crystal, symmetry, case, functional, remark, result, observed
nickeline (nickel monoarsenide), P63/mmc, -1.5% uniaxial strain along [0001], optB88-vdW, -, computed band gap 0.00 eV, "unstrained NiAs (niccolite, P63/mmc): band gap = 0 eV (metallic, no gap)"
zinc-blende tin monocarbide, F-43m, -, r2SCAN, -, computed band gap 0.95 eV, -
tetragonal ordered Sc0.5Al0.5N, P4/mmm, -, PET-OMAD-S (machine-learned potential), -, shear modulus (Hill average) 173.7 GPa; Young's modulus (Hill average) 407.2 GPa; elastic constant C11 475.1 GPa; elastic constant C12 45.45 GPa; elastic constant C13 110.7 GPa; elastic constant C33 380.1 GPa, -
CsK2P, Fm-3m, -, r2SCAN, -, density 2.994 g/cm³; mean distance to the nearest neighbour 3.520 Å; lattice constant a 8.129 Å; mean distance from the P site to its 8 nearest neighbours 3.520 Å, -
hexagonal ordered Hf0.25Ti0.75N, P-6m2, -, PBEsol, -, formation energy -1.79 eV per atom, -
AlB2-type scandium diboride, -, +2.25% shear strain between [11-20] and [1-100], r2SCAN, -, phonon-limited resistivity at 300 K 8.8 μΩ cm, "unstrained ScB2 (P6/mmm): resistivity = 55 μΩ cm (293 K, approximate, read from a figure)"
trigonal InAl2N3, P3m1, -, PET-OMAD-S (machine-learned potential), -, shear modulus (Hill average) 83.13 GPa; Young's modulus (Hill average) 214.4 GPa; elastic constant C11 294.6 GPa; elastic constant C12 109.4 GPa; elastic constant C13 87.98 GPa; elastic constant C33 370.6 GPa, -
tetragonal CdSO4 (cadmium(II) sulfate), I-4, -, PBEsol, without LO-TO splitting, highest zone-center phonon 1050 cm⁻¹, -
CsCl-type caesium bromide, Pm-3m, -, PBE0, -, computed smallest direct gap 6.421 eV, band gap = 7.3 eV
AgCuIn2, P3m1, -, r2SCAN+SOC, -, density of states within about 0.2 eV of the Fermi level 0.336 states/eV per atom, -
B2 cobalt monoaluminide, -, -, LDA, -, volume 11.0 Å³ per atom, -
monoclinic ordered Cs0.5Rb1.5PdC2, Cm, -, PET-OMAD-S (machine-learned potential), -, bulk modulus 33 GPa, -